Calculated properties

F₆FrOs (R3̄m, #166), (101̄0) plane strained biaxially by +1% by r²SCAN → magnetization M 0.38 Bohr magnetons per atom
Fe₃Ge₂Mo₃ (R32, #155) by r²SCAN (remark: doubtful: two programs disagree under PBEsol) → magnetization M 0.88 Bohr magnetons per atom
α-N (Pa3̄, #205) by rVV10 (remark: without LO-TO splitting) → maximum zone-center phonon frequency (no LO-TO splitting) 2320 cm^-1; vs experiment: highest zone-centre phonon = 2328 cm⁻¹ (Raman)
Mg2Sc2MoWO8 (C2/m) by r²SCAN+D3(BJ)-ATM (remark: not the ground state) → largest on-site spin moment 1.613 μB
As₂Fr₄Zn (R3̄m, #166) by SCAN (remark: doubtful: it includes the strain energy of another functional's geometry) → ΔE_f -0.50 eV atom⁻¹
BRe (Pnma, #62) by r²SCAN → lowest ω_opt(Γ) (< 0 if imaginary) 87.67 cm^-1
HfMg₃N₆Ti₂ (C2/m, #12) by HSE → calculated E_g^dir 2.438 eV
Ga2S2Te (R3m) by LAK → density of states within about 0.2 eV of the Fermi energy 0.230 states/eV per atom
InN₂Sc (P3m1, #156) by rSCAN (remark: doubtful) → orientationally averaged effective hole mass (harmonic average) 0.576 m₀
As₄HfIr₄Zr₃ (P4̄3m, #215) by r²SCAN → mass per unit volume 11.03 g/cc, mean distance to the closest neighbouring atom 2.645 Å, lattice constant a 6.117 Å, mean Zr–neighbor distance (4 nearest neighbors) 2.652 Å, mean Hf–neighbor distance (4 nearest neighbors) 2.639 Å
TaHf2Mo3Al2 (C2) by HSE → density of states within about 0.2 eV of the Fermi energy 0.633 states/eV per atom
HfO₃Zn (R3c, #161) by mTASK (remark: doubtful) → orientationally averaged effective hole mass (harmonic average) 3.125 m₀
Al₂La₂Sr (Cmmm, #65) by PET-MAD-S 1.6 (machine-learned potential) → Hill-averaged shear modulus G_H 15.32 GPa, E_VRH 39.29 GPa, isotropic Poisson ratio (VRH) 0.282, speed of sound (longitudinal, polycrystalline) 3.473 km/s, polycrystalline transverse sound velocity 1.913 km/s, θ_D from the mean sound velocity 197.3 K
GeHgSe₂ (R3m, #160), cell parameters taken from SnHgSe₂ by rVV10 → lowest ω_opt(Γ) (< 0 if imaginary) 21.89 cm^-1
Mg4Cd2Te3S3 (P1) by r²SCAN+D3(BJ)-ATM → orientationally averaged effective hole mass (harmonic average) 0.572 m₀
AuNNb₃ (Pm3̄m, #221) by LDA → ΔE_f -0.76 eV atom⁻¹
Al₃As₂InN₂ (Cm, #8) by r²SCAN → V/N 16.8 Å³/atom
Cr₂W (Fd3̄m, #227) by RPA@r²SCAN → ΔE_f 0.10 eV atom⁻¹
Rh3Al (P4/mbm), on the lattice of Pd3Al by HSE → calculated E_gap 0.00 eV
CrFe₄Pd (F4̄3m, #216) by HSEsol → magnetization M 2.71 Bohr magnetons per atom
CaMgZn2Al2 (P-3m1) by GGA-PBEsol → electrical resistivity at 300 K 17.7 micro-ohm cm
NiAs-type IrSn (P63/mmc) by GGA-PBEsol → V/N 19.2 Å³/atom; vs experiment: volume = 19.05 Å³/atom (diffraction)
BLuPtRh₂ (P4/mmm, #123) by HSE (remark: without LO-TO splitting) → maximum zone-center phonon frequency (no LO-TO splitting) 591 cm^-1
AgAuBa₂O₄ (C2/m, #12), cell parameters taken from Sr₂AgAuO₄ by GGA-PBEsol → mean distance to the closest neighbouring atom 2.131 Å, mean distance between the barium site and the 6 closest atoms 2.561 Å